Simulation summary

When ZnIrCa (space group Imma, No. 74) is calculated with r2SCAN, the resistivity at 300 K is 78.0 μΩ cm.

We ran r2SCAN+rVV10 on Mo3Sn (space group Pm-3n) (on the lattice of Mo3Al) and found that its density of states within about 0.2 eV of the Fermi level is 0.516 states/eV per atom.

We ran PBEsol on GdSiO (space group C2/m) (+2% uniaxial strain along [11-20], other dimensions held) and found that its net magnetic moment is 0.00 μB per atom.

When RuO4 (space group I-42m, No. 121) is calculated with PET-MAD-S 1.6+D3(BJ) (machine-learned potential), the volume is 15.4 Å³ per atom.

When AlGa3P2AsSb (space group Pmm2) is calculated with GFN1-xTB (tight binding), the bulk modulus is 64 GPa.

We ran PBEsol+D3 on In2BaSe2Te2 (space group Cccm, No. 66) (remark: doubtful: it includes the strain energy of another functional's geometry) and found that its formation energy is -0.85 eV per atom.

We ran PBEsol on HSE06 bands+SOC on SrGeS2 (space group Pm) and found that its electron mobility at 300 K (mean over directions) is 81.08 cm²/(V s) and its hole mobility at 300 K (mean over directions) is 64.22 cm²/(V s).

We ran LDA on CuGeBiTe (space group R3m, No. 160) (remark: without LO-TO splitting) and found that its highest zone-center phonon frequency is 223 cm⁻¹.

We ran HSE06 on VCu2 (space group Cmcm) and found that its density of states within about 0.2 eV of the Fermi level is 0.442 states/eV per atom.

When LuLaCN2O2 (space group P3m1, No. 156) is calculated with DD-r2SCANH, the calculated band gap is 5.89 eV.

We ran HSE06+D3(BJ) on Se (space group C2/m) (at 1 GPa) (remark: doubtful: it relaxed to a cell whose proportions differ from the given one's by over 8%; without LO-TO splitting) and found that its highest zone-center phonon frequency is 206 cm⁻¹. As measured, Se (chain-structured selenium, P3121) at ambient pressure has a highest zone-centre phonon of 236 cm⁻¹ (powder, Raman spectroscopy).

When Sr3SSe2 (space group P-3m1, No. 164) is calculated with LAK, the calculated band gap is 2.89 eV.

We ran LDA on NiTaGe (space group Pnma, No. 62) and found that its volume is 13.5 Å³ per atom.

When AuCs2Cl (space group R3m, No. 160) is calculated with PBEsol, the formation energy is -1.05 eV per atom.

We ran rigid-ion Morse (force field) on akimotoite (MgSiO3) (+6.75% shear deformation between [11-20] and [0001]) and found that its lowest optical phonon at the zone centre (negative if imaginary) is 181.6 cm⁻¹.

We ran MS-B86bl on LiKSTe4 (space group I-4) and found that its volume is 38.9 Å³ per atom.